Computed values

Ag5CuInSn (space group Pm) (2 + 2 superlattice) was studied in LDA, where its density of states N(E) averaged over approximately EF ± 0.4 eV equals 0.287 states/eV per atom. Within PBEsol, CaCdAsH (space group P4/mmm) (2 + 2 superlattice) (remark: doubtful) is found to have a density of states N(E) averaged over approximately EF ± 0.4 eV of 0.177 states/eV per atom. ordered SnS1.5Te0.5 (space group C2) was studied in r2SCAN, where its enthalpy of formation equals -0.34 eV/atom. Within PBEsol, Co2Pt2CuNi (space group Pmm2) (1 + 1 superlattice) is found to have a mean Cu–neighbor distance (12 nearest neighbors) of 2.598 Å. Within HSEsol, a two-dimensional (2D) nanosheet of indium sulfide (two layers, parallel, S over S) is found to have an IP of 7.50 eV. Within r2SCAN, BaSrTaSnO6 (space group P4/mmm) (2 + 2 superlattice) is found to have a calculated energy band gap of 0.00 eV. Within rev-vdW-DF2, a two-dimensional (2D) nanosheet of SnSSe (two layers, parallel, Se over Sn) (remark: doubtful) is found to have an IP of 6.59 eV. Within r²SCAN+D3(BJ), a two-dimensional (2D) nanosheet of bismuth sulfide (two layers, parallel, S over S) is found to have a CBM depth below vacuum of 5.20 eV. Within PET-OMAD-S (machine-learned potential), TiSiS4 (space group Cmmm) is found to have an average volume per atom of 17.8 Å³/atom. Within PBE+D3(BJ), tin tetrachloride (space group P2/c) is found to have an electron effective mass of 0.76 mₑ. A two-dimensional (2D) nanosheet of GeBi2Te4 was studied in LDA, where its IP equals 5.41 eV. Experimentally, LaRhAs (I41md) has a volume of 21.84 Å³/atom (diffraction). Within PET-OMat-S (machine-learned potential), LaRhAs (space group I41md) is found to have an average volume per atom of 22.3 Å³/atom. NaBiTeSe (space group P3m1) (1 + 1 superlattice) was studied in PET-MAD-S 1.6+D3(BJ) (machine-learned potential), where its average volume per atom equals 35.9 Å³/atom. Sn2Si3Ge3 (space group Pm) (1 + 1 superlattice) was studied in PBE, where its average volume per atom equals 25.2 Å³/atom. Within PBE, a two-dimensional (2D) nanosheet of vanadium ditelluride is found to have a magnetic moment of 0.33 μB/atom. In the lab, BaTiO3 (P4mm) shows an electron mass of 6.5 m_e. cubic BaTiO3 (space group Pm-3m) was studied in PBEsol+SOC, where its electron effective mass equals 0.58 mₑ. Within LDA, ordered In0.5Al0.5As0.5P0.5 (space group Pmm2) is found to have an average volume per atom of 23.5 Å³/atom. A two-dimensional (2D) nanosheet of Sb2Se2Te (two layers, parallel, Se over Te) was studied in SevenNet-l3i5+D3(BJ) (machine-learned potential), where its interlayer binding energy of the bilayer equals 0.214 J m⁻². Within PET-OMAD-S (machine-learned potential), TaNbW2C2N2 (space group Pmm2) (1 + 1 superlattice) is found to have a GH of 217.3 GPa, a modulus of elasticity (Hill average) of 536.4 GPa, a highest zone-center phonon frequency of the computed cell of 674.3 cm-1, a polycrystalline Poisson's ratio ν (Hill average) of 0.234, a polycrystalline P-wave velocity of 6.758 km/s and a S-wave velocity of the polycrystalline material of 3.980 km/s. Within PBE, a two-dimensional (2D) nanosheet of platinum disulfide is found to have a calculated minimum direct band gap of 1.928 eV. When SnSb (phase not stated) is measured, the band gap is 0 eV (a metal, no gap). Within TPSS, tin antimonide (space group P6/mmm) (1 + 1 superlattice) is found to have a calculated energy band gap of 0.00 eV. PbZrO3 (space group P4mm) was studied in PBEsol, where its enthalpy of formation equals -2.56 eV/atom. In the lab, SrTiO3 (Pm-3m) shows a volume of 11.85 Å³/atom (diffraction). Within PBE, strontium titanate (space group P4mm) is found to have an average volume per atom of 12.3 Å³/atom. Within PBEsol, DyLuIr6B4 (space group P6/mmm) (1 + 1 superlattice) is found to have a density of states N(E) averaged over approximately EF ± 0.4 eV of 0.742 states/eV per atom, a spin polarization near the Fermi level of -53.02 % and a largest local magnetic moment (spin contribution) of 4.693 μB.